rock-salt strontium monotelluride(110) (Fm$\bar{3}$m), 7.1 Å thick layer
functional: HSE06+D3(BJ)
electron affinity: 2.60 eV
measured: SrTe (Fm-3m): electron affinity 2.4 eV (temperature dependence of conductivity and thermionic emission)

tin silicide (SnSi$_{5}$) (P3m1), (11$\bar{2}$0)-oriented surface, H-terminated 6.0 Å slab
functional: DFT-PBE
electron affinity: 3.38 eV

rutile germanium(IV) oxide(101), 12.1 Å thick layer
functional: DFT-PBEsol
electron affinity: 5.62 eV

Sn$_{2}$Sb$_{2}$Se$_{5}$(010) (Cm), 8.9 Å thick layer
functional: DFT-r2SCAN
electron affinity: 4.56 eV

Ga$_{2}$S$_{2}$Se(100) (Imm2), 3.7 Å thick layer
functional: PBEsol+D3(BJ)
electron affinity: 3.66 eV

wurtzite aluminium arsenide(11$\bar{2}$0), 12.0 Å thick layer
functional: PBE0@PBE
electron affinity: 3.30 eV
measured: AlAs (F-43m): electron affinity 3.5 eV (approximate value)

GeSiO4 (P-421m), (100) surface, 4.4 Å film
functional: DFT-PBEsol
electron affinity: 4.16 eV

lutetium gallium oxide (LuGaO$_{3}$) (R3c), (11$\bar{2}$0)-oriented surface, 8.1 Å thick layer
functional: DFT-PBE
electron affinity: 3.91 eV

NiV2O6 (C2/m), sheet, 1 layer
functional: DFT (LDA)
electron affinity: 5.94 eV

MgV$_{2}$O$_{6}$ (magnesium metavanadate) (C2/m), (010)-oriented surface, 6.9 Å thick layer
functional: DFT-r2SCAN
electron affinity: 4.89 eV

CuCl, (110) film, about 9 Å thick, with I for the outermost Cl
functional: DFT-HSE06
electron affinity: 3.42 eV

NiGa$_{2}$S$_{4}$ (nickel thiogallate) (P$\bar{3}$m1), sheet, thickness 1 layer
functional: DFT-r2SCAN
remark: not the ground state
electron affinity: 3.68 eV

rhombohedral germanium(II) selenide(11$\bar{2}$0) (R3m), 7.8 Å thick layer
functional: DFT-PBEsol
electron affinity: 4.19 eV
measured: GeSe (Pnma): electron affinity 4.27 eV (ionisation energy less the band gap)

Mg$_{3}$H$_{2}$Cl$_{4}$(100) (I4/mmm), 14.6 Å thick layer
functional: DFT (LDA)
electron affinity: 3.82 eV

Rh2O3 (R-3c), (0001) surface, 9.4 Å film
functional: revTPSS
electron affinity: 4.35 eV

Cd$_{3}$Zn$_{3}$TeS$_{2}$Se$_{3}$(10$\bar{1}$0) (P31m), 6.3 Å thick layer
functional: DFT (LDA)
electron affinity: 3.85 eV

Ag$_{2}$S (disilver sulfide) (P4$_{3}$2$_{1}$2), (100)-oriented surface, 4.5 Å thick layer
functional: r2SCAN+SOC
electron affinity: 4.30 eV
measured: Ag2S (P21/c): electron affinity 3.66 eV

MoSeTe (P6$_{3}$mc), sheet, 2 ML
functional: DFT (LDA)
remark: doubtful
electron affinity: 4.98 eV

cristobalite-type BAsO4 (I-4), (100) surface, 9.0 Å film
functional: DFT-PBE
electron affinity: 5.24 eV

gallium indium oxide (GaInO$_{3}$) (R3c), (11$\bar{2}$0)-oriented surface, 5.3 Å thick layer
functional: DFT-PBEsol
electron affinity: 5.42 eV

rock-salt caesium chloride(001) (Fm$\bar{3}$m), 3.4 Å thick layer
functional: DFT-PBEsol
electron affinity: 1.17 eV

SnSSe (C2/m), sheet, 3 ML
functional: r2SCAN+D3(BJ)
electron affinity: 5.27 eV

In$_{3}$Se$_{2}$S (Cm), sheet, thickness 1 layer
functional: PBE+D3(BJ)
electron affinity: 4.40 eV

BiSbS3, sheet
functional: vdW-DF-cx
electron affinity: 5.19 eV